Simulation summary

Q: What does rMS-RPBEl give for MgPtRh6 in C2/m (at 2.5 GPa)?
A: The density of states within about 0.2 eV of the Fermi level is 1.079 states/eV per atom.

Task: estimate the r2SCAN result for Al2InSb3 in Imm2 (shear strain of +2.25% between the [010] and [100] directions).
Answer: hole mass (harmonic mean over directions) 0.163 m_e, energy relative to the unstrained cell 0.982 meV/atom and shear stress 0.447 GPa

Task: estimate the r2SCAN result for Y2ScMo9 in R-3m.
Answer: energy of formation 0.2 eV/atom

In the lab, unstrained InNbO4 (P2/c) shows a volume of 11.96 Å³/atom (diffraction).
Q: What does HSE06 give for wolframite-type indium niobate (-2% equibiaxial strain in (001))?
A: The volume is 12 Å³/atom.

Task: estimate the PBEsol result for Al2CoRh in Fm-3m.
Answer: bulk modulus 202 GPa

Q: What does WC give for Cl4CuGa in I-4?
A: The mean electron mass is 0.57 m_e.

Experiment gives unstrained AlCo2Nb (Fm-3m) a saturation moment per atom of 0.3375 μB.
Task: estimate the SOGGA result for AlCo2Nb in Fm-3m (keeping the NbIr2Al lattice).
Answer: net moment 0.5 μB/atom

Q: What does PET-OMat-S+D3(BJ) (machine-learned potential) give for Mg3PbSeTe3 in Pmm2?
A: The volume is 34 Å³/atom.

Task: estimate the MACE-MPA-0 (machine-learned potential) result for Au2O4Sc in I4_1/a (remark: without LO-TO splitting).
Answer: top optical phonon 479 cm-1

Task: estimate the LAK result for Al2Be8CoIr in P-4m2 (under uniaxial strain of -1% in the [100] direction).
Answer: hole mass (harmonic mean over directions) 0.297 m_e

Q: What does HSE06+D3 give for ferrocene (C10H10Fe) in P2_1/c (at 2 GPa) (remark: doubtful)?
A: The mean electron mass is 4.38 m_e.

Task: estimate the SevenNet-l3i5 (machine-learned potential) result for Fe7Ni2 in P-3m1.
Answer: lowest optical phonon at the zone centre (negative if imaginary) 99.84 cm⁻¹

Task: estimate the PBEsol+D3(BJ) result for C5H2BrI2N in P2_1/c (remark: doubtful: it includes the strain energy of another functional's geometry).
Answer: energy of formation 0.1 eV/atom

Task: estimate the GLLB-SC result for MgZnS2 in P1 (Cm order).
Answer: calculated band gap 4.7 eV

Q: What does EAM (force field) give for AlCoPd6 in P4/mmm (remark: not the ground state)?
A: The elastic constant C44 is 70.05 GPa, the highest zone-centre vibration of the computed cell is 277.8 cm⁻¹, the Poisson's ratio (Hill average) is 0.366, the longitudinal speed of sound in a polycrystal is 4.802 km/s, the transverse speed of sound in a polycrystal is 2.205 km/s and the elastic Debye temperature is 302.9 K.

Q: What does AM05 give for L12 Pt3Pu (remark: doubtful)?
A: The net moment is 1.1 μB/atom.